Calculated properties

- HgMnSSe (P3m1, no. 156): MACE-MPA-0 (machine-learned potential) (remark: not the ground state) lowest optical-branch frequency at the BZ center (negative for an imaginary mode) 29.18 cm-1
- Al5AsGa3P7 (R3m, no. 160): r2SCAN meta-GGA hole eff. mass (directional harmonic avg.) 0.381 m_0
- Fe3Ni3V2 (Pmmm, no. 47): PET-OMat-S (machine-learned potential) bulk elastic modulus 148 GPa
- In4PdPt (P4/mmm, no. 123): PET-OMat-S (machine-learned potential) elastic stiffness coefficient c44 26.90 GPa, Voigt-Reuss-Hill Poisson ratio ν_VRH 0.345, longitudinal wave velocity of the polycrystalline aggregate 3.433 km s⁻¹, aggregate shear-wave velocity V_S 1.670 km s⁻¹, θ_D from the mean sound velocity 197.5 K
- Ag6CdGe (P4/mmm): HSE06 hybrid DFT (remark: doubtful: the cells may differ in a second way, such as a distortion that only some of them made, so their differences needn't come from the stated change; without LO-TO splitting) ω_max(Γ) 149 cm-1
- SiGe5 (P21/m): GFN1-xTB (tight binding) bulk elastic modulus 70 GPa
- AgCu4Ga2LiS8 (Amm2, no. 38), (010) plane strained biaxially by +2%: r2SCAN meta-GGA first-shell Ga bond distance (max.) 2.320 Å, strain perpendicular to the (010) plane -2.308 %
- C11b Cr2Al (I4/mmm), +1% uniaxial strain along [100]: r2SCAN meta-GGA mean density of states in a window of roughly ±0.2 eV centred on E_F 0.785 states/eV per atom, avg. Fermi velocity v_F 2.987 10⁵ m/s, energy relative to the unstrained structure 1.165 meV atom⁻¹, uniaxial stress (tension positive) 2.970 GPa
- Mn3PdSn4Y2 (P-4m2, no. 115): AM05 net magnetic moment μ 1.09 Bohr magnetons per atom
- Ag4BiPb (F-43m, no. 216): r2SCAN meta-GGA formation energy from the elements 0.06 eV per atom
- Br (Pbcm): B1WC computed bandgap 2.20 eV
- Ni2CoCuIn2 (P3m1), +3% biaxial strain in the (0001) plane: DFT-LDA mean density of states in a window of roughly ±0.2 eV centred on E_F 0.710 states/eV per atom, spin polarization ratio near the Fermi energy -4.85 %, maximum site-projected spin moment 0.459 Bohr magnetons
- Ag3Au3CoIn5 (P3m1, no. 156): AM05 mean density of states in a window of roughly ±0.4 eV centred on E_F 0.648 states/eV per atom, spin polarization ratio near the Fermi energy -39.81 %, maximum site-projected spin moment 1.716 Bohr magnetons
- TiCu2 (Cmcm): HSE06 hybrid DFT net magnetic moment μ 0.46 Bohr magnetons per atom
- Al2Co3Ta3 (R32, no. 155): N12 formation energy from the elements -0.23 eV per atom
- Au2SSe2Si (Cmc21, no. 36): r2SCAN meta-GGA formation energy from the elements -0.31 eV per atom
- Au4CaPt2 (I4/mmm, no. 139), -2.4% [110] uniaxial strain: DFT (PBEsol) volume 18.0 Å3/atom
- krypton (Im-3m, no. 229), under an applied pressure of 3 GPa: HSE06+D3 cell length a 4.150 Å, density ρ 3.893 g cm⁻³, mean nearest-neighbour distance 3.594 Å, shortest Kr–X distance (X in the first shell) 3.594 Å, first-shell Kr bond distance (max.) 3.594 Å, relative volume change -35.65 % [expt.: Kr (solid, Fm-3m) at ambient pressure: density 3000 kg/m³ (solid at low temperature)]
- Al6N5As (R3), -1% biaxial strain in the (0001) plane: SevenNet-l3i5 (machine-learned potential) volume 12.1 Å3/atom
- D019 Fe3Ge (P63/mmc, no. 194), -1.2% [0001] uniaxial strain: DFT (PBEsol) mean density of states in a window of roughly ±0.2 eV centred on E_F 0.737 states/eV per atom, spin polarization ratio near the Fermi energy -26.91 %, maximum site-projected spin moment 2.061 Bohr magnetons, energy relative to the unstrained structure 1.810 meV atom⁻¹, uniaxial stress (tension positive) -3.695 GPa [expt.: unstrained Fe3Ge (hexagonal kagome, Mn3Sn type, P63/mmc): ordered moment 2 μB (for Fe)]
- FeH6LiNa2 (P-3m1, no. 164), 120-degree spiral spin configuration: vdW-DF-cx net magnetic moment μ 0.00 Bohr magnetons per atom
- Cu2PbS4Zn (Ama2, no. 40): MACE-MPA-0 (machine-learned potential) formation energy from the elements -0.36 eV per atom
- AsO (C2/c), at 3 GPa: HSE06+D3(BJ) computed bandgap 2.12 eV
- AlC2Cr2Ta (P63/mmc, no. 194): r2SCAN meta-GGA aggregate shear-wave velocity V_S 3.794 km s⁻¹, θ_D from the mean sound velocity 550.2 K
- B4UW (Cmmm, no. 65): DFT (PBEsol) volume 10.2 Å3/atom
- C4TaV2W (C2/m, no. 12): BEEF-vdW volume 10.0 Å3/atom
- Co3Fe3Pd4 (P3m1, no. 156): r2SCAN+rVV10 computed bandgap 0.00 eV
- Al5Ni (P-3m1, no. 164): MS0 mean density of states in a window of roughly ±0.2 eV centred on E_F 0.377 states/eV per atom
- MnO4 (P2/m, no. 10), ferromagnetic (001) planes stacked antiferromagnetically: HSE06+D3(BJ) maximum site-projected spin moment 2.817 Bohr magnetons
- WVSi4C6 (P3m1): vdW-DF2 computed bandgap 0.00 eV
- HfSe6TaV (R3, no. 146): SevenNet-l3i5 (machine-learned potential) (remark: doubtful: it includes the strain energy of another functional's geometry) formation energy from the elements -0.92 eV per atom
- N6Sr3W2 (I4/mmm, no. 139): vdW-DF-cx mean density of states in a window of roughly ±0.4 eV centred on E_F 0.120 states/eV per atom